First-principles data

Cs2AgAuTe2 in Amm2 | r²SCAN | volume 37.3 Å³ per atom
Zn3V in Pm-3m | GGA-PBEsol | volume 13.3 Å³ per atom; vs measured: volume = 14.24 Å³/atom (diffraction)